Calculated properties

Calculations on a 2D sheet of monoclinic SSe7Sn3Ta (Pm, No. 6) (1 monolayer) with HSE06+D3(BJ) yield a WF of 5.33 eV.
With vdW-DF2, we obtain for a sheet of VTe2 (R3m) (4 layers) a WF of 5.21 eV. In experiments on VTe2 (P-3m1), the work function is 4.7 eV (film, 1 layer, (001) face, 300 K, synchrotron photoemission).
With DFT-r2SCAN, we obtain for a (100)-oriented monoclinic AuSb2Sn4 surface (C2/m, No. 12) (17.8 Å thick film) a WF of 4.37 eV.
With r²SCAN+rVV10, we obtain for the (010) surface of Y2NiGe (P21/m) (8.2 Å film) a WF of 3.32 eV.
Calculations on a 2D sheet of monoclinic Cu2S5Sb2 (C2/m, No. 12) (layer count 2) with PBEsol+D3 yield a WF of 5.82 eV.
With MS-B86bl, we obtain for a (10-10)-oriented hexagonal Al6Ge2Rh surface (P-62m, No. 189) (5.8 Å thick film) a WF of 3.96 eV.
Calculations on a (001)-oriented tetragonal NbO6Ta2 surface (P42/mnm, No. 136) (13.0 Å thick film) with r²SCAN+D3(BJ) yield a WF of 3.38 eV.
Calculations on a (001)-oriented orthorhombic HfNb2Sb surface (Cmcm, No. 63) (7.1 Å thick film) with DFT-HSE06 yield a WF of 3.92 eV.
With HISS, we obtain for a (110)-oriented monoclinic B2IrNi3 surface (C2/m, No. 12) (10.1 Å thick film) a WF of 5.20 eV.
With r²SCAN+rVV10, we obtain for a 2D sheet of orthorhombic BrCoSe (Pmmn, No. 59) (1 monolayer) a WF of 6.06 eV.
Calculations on the (001) surface of Mn4GeS8 (F-43m) (13.9 Å film) with r²SCAN+rVV10 yield a WF of 5.18 eV.
Calculations on the (110) surface of BaCd (Pm-3m) (5.9 Å film) with TASK yield a WF of 1.96 eV.
Calculations on a (11-20)-oriented hexagonal GaSiSr surface (P-6m2, No. 187) (22.9 Å thick film) with r²SCAN+rVV10 yield a WF of 3.78 eV.
With rVV10, we obtain for a (100)-oriented tetragonal Au4CeZn2 surface (I4/mmm, No. 139) (10.4 Å thick film) a WF of 4.77 eV.
With r²SCAN+SOC, we obtain for the (100) surface of PtAgCu2 (I4/mmm) (8.0 Å film) a WF of 4.79 eV.
With DFT-HSE06, we obtain for the (10-10) surface of MgYPd (P-62m) (6.4 Å film) a WF of 3.11 eV.